DFT results

## downeyite (selenium dioxide)
r2SCAN+D3(BJ) results
volume: 15 Å³/atom
measured: volume 14.75 Å³/atom (286 K, diffraction)

## Sc2Ti2O7 (Fd-3m), at 16 GPa
OFR2 results
volume: 10 Å³/atom

## Zr2SiC (P63/mmc)
PET-MAD-S 1.6 (machine-learned potential) results
volume: 16 Å³/atom

## Mn₅VTa₄ (P4/mmm, #123), biaxial ε∥ = +2%, (001) plane
HSE06 results
volume: 14 Å³/atom

## Zn₂Hg₄S₃Te₃ (P3m1, #156), P = 4.5 GPa
r²SCAN results
volume: 26 Å³/atom

## 3R-CuLaO₂
r2SCAN+D4 results
volume: 18 Å³/atom
measured: volume 18.10 Å³/atom (diffraction)

## SnCr₇ (Pm3̄, #200)
MACE-MPA-0 (machine-learned potential) results
volume: 13 Å³/atom

## TiCaP₂O₈ (C2/m, #12), biaxial ε∥ = +3.6%, (100) plane
SevenNet-l3i5 (machine-learned potential) results
volume: 13 Å³/atom

## Co₃Ru₄Mo (Cmm2, #35), P = 4.5 GPa
r²SCAN results
volume: 13 Å³/atom

## GaCr₂N (R3̄m, #166)
r²SCAN results
volume: 12 Å³/atom

## Al₅Ni₃Pt₂ (P2/m, #10)
PBEsol results
volume: 13 Å³/atom

## Ga₂Ni₃Se₂ (R3̄m, #166)
PBEsol results
volume: 15 Å³/atom